Simulation summary

compound; symmetry; case; experimental value; theory; remark; result
ordered Si₀.₅Ge₀.₅; Imm2, No. 44; S atom occupying a Ge lattice site (next to 4 Si), substitution level 1/16; -; LDA; doubtful: it includes the strain energy of another functional's geometry; substitution energy 0.9 eV
Ni1 Si1 Sr1; P4/nmm, No. 129; -; -; r²SCAN; -; "lattice parameter a 3.993 Å; c lattice constant 8.881 Å"
Co3 Ti1; I4/mmm, No. 139; (100) surface, 3.6 Å slab; -; PBEsol; -; surface energy γ 2.6 J m⁻²
Ag1 Al1 Cu1 Ti1; P4mm, No. 99; (110) surface, 6.0 Å slab; -; r²SCAN; -; N(E) within ~0.2 eV of E_F 0.836 states/eV per atom
MnCo7; Fm-3m; -; -; r²SCAN; -; "N(E) within ~0.4 eV of E_F 0.691 states/eV per atom; spin polarization near E_F -56.23 %; largest on-site spin moment 3.380 Bohr magnetons"
ordered MgS₀.₅Te₀.₅; I-42d, No. 122; (110) surface, 4.3 Å slab; -; HISS; -; conduction band minimum below the vacuum level 2.8 eV
ordered W₀.₅Mo₀.₅Ge; P-6m2, No. 187; (11-20) surface, 11.1 Å slab; -; HSE06; -; WF 4.5 eV
Ca2 Ge1 Zn3; Pmc2₁, No. 26; (110) surface, 7.6 Å slab; -; r2SCAN+SOC; -; N(E) within ~0.2 eV of E_F 0.559 states/eV per atom
In1 Li1 Ni1 Zr1; F-43m, No. 216; Pd atom occupying a Ni lattice site, substitution level 1/8; -; mBEEF; -; "computed maximum gap around the Fermi energy 0.577 eV; computed energy gap between occupied and unoccupied states 0.577 eV"
Au1 Pd4 W1; Pmmm, No. 47; -; -; r²SCAN; -; "lattice parameter a 2.781 Å; lattice constant b 3.989 Å; c lattice constant 8.275 Å; density 14.59 g/cm3; average nearest-neighbor distance ⟨d_NN⟩ 2.670 Å; closest atom–atom distance 2.642 Å"
CsNpAgS3; Cmcm; -; a = 4.077, b = 15.144, c = 10.441 Å (100 K, diffraction, on the paper's own axes); PBEsol; -; "lattice parameter a 4.051 Å; lattice constant b 15.09 Å; c lattice constant 10.25 Å"
Pt5SnP; P4/mmm; Ni substituting for Pt (11-fold site), 1 in 20; -; r2SCAN+rVV10; -; substitution energy 0.0 eV
Nb1 Pt3; -; (100) thin film, thickness: approx. 9 Å; -; r²SCAN; -; WF 5.0 eV
Ag1 Al5; P3m1, No. 156; Ge atom occupying an Al lattice site (site 6 of 10), substitution level 1/40; -; SCAN+rVV10; -; N(E) within ~0.4 eV of E_F 0.362 states/eV per atom
Hg1 In4 Se3; Pmn2₁, No. 31; -; -; r²SCAN; -; computed E_g 0.0 eV
Co2 Fe2 Ni1 Pd3; P2/m, No. 10; Pb atom occupying a Pd lattice site (next to 4 Co, 4 Fe and 4 Pd), substitution level 1/12; -; r²SCAN; -; "N(E) within ~0.4 eV of E_F 0.659 states/eV per atom; spin polarization near E_F -60.87 %; net spin magnetic moment per cell 47.34 Bohr magnetons; largest on-site spin moment 3.250 Bohr magnetons"